First-principles data

compound & symmetry & system & observed & functional & remark & result \\
\hline
CdHgMgTe$_3$ & P3m1 & - & - & DFT-PBEsol & - & Voigt–Reuss–Hill shear modulus 13.13 GPa; aggregate Young's modulus Y (VRH) 35.49 GPa; second-order elastic constant C$_{11}$ 62.17 GPa; second-order elastic constant C$_{12}$ 31.75 GPa; second-order elastic constant C$_{13}$ 26.93 GPa \\
BiS$_3$Si & P$\bar{3}$1m & - & - & PET-OMAD-S+D3(BJ) (machine-learned potential) & - & second-order elastic constant C$_{44}$ 9.49 GPa; isotropic Poisson ratio (VRH) 0.310 \\
L10 FeNi & - & +0.5% equibiaxial strain in (110) & - & PBEsol+DMFT & - & max. long-lived d moment (PM state) 2.234 Bohr magnetons; largest instantaneous d-electron local moment 2.586 Bohr magnetons \\
WPdSi2 & P4/mmm & - & - & DFT-PBEsol & - & direction-averaged ρλ 11.45 10⁻¹⁶ Ω m²; (ρλ)_ab 9.440 10⁻¹⁶ Ω m²; c-axis resistivity–mean free path product 19.91 10⁻¹⁶ Ω m²; isotropic Poisson ratio (VRH) 0.412; polycrystalline longitudinal sound velocity 4.980 km s⁻¹; v$_t$ (polycrystal) 1.925 km s⁻¹ \\
Al$_7$Pt & C2/m & - & - & EAM (force field) & - & lowest optical phonon frequency at Γ (imaginary shown as negative) 96.84 cm^-1 \\
Ga$_2$HgSeTe$_3$ & P1 & - & - & DFT-PBEsol & doubtful & average electron effective mass 0.09 m_e \\
GePdTi & F$\bar{4}$3m & - & GePdTi (P-62m): volume = 15.52 Å³/atom (293 K, diffraction) & DFT (LDA) & - & mean atomic volume 17 Å³/atom \\
BaGa$_3$Si & I4mm & - & - & DFT-r2SCAN & - & e-ph resistivity at room temperature (I ∥ ab) 10.16 μΩ-cm; phonon-limited resistivity along the c axis at room temperature 72.12 μΩ-cm; λ$_{ep}$ 0.255; electron mean free path λ (300 K) 17.01 nm \\
B$_3$Ir$_2$ & P6$_3$/mmc & - & - & LDA (VWN) & - & density of states N(E) averaged over approximately E$_F$ ± 0.2 eV 0.219 states/eV per atom \\
Al$_2$As$_2$InSb & Pm & - & - & rSCAN & doubtful: it includes the strain energy of another functional's geometry & formation enthalpy -0.4 eV atom⁻¹ \\
LaPt5P & P4/mmm & - & - & r2SCAN+SOC & - & theoretical bandgap 0.0 eV \\
Au$_2$PdZn$_2$ & R$\bar{3}$m & external pressure of 6 GPa & - & LAK & - & density of states N(E) averaged over approximately E$_F$ ± 0.2 eV 0.206 states/eV per atom \\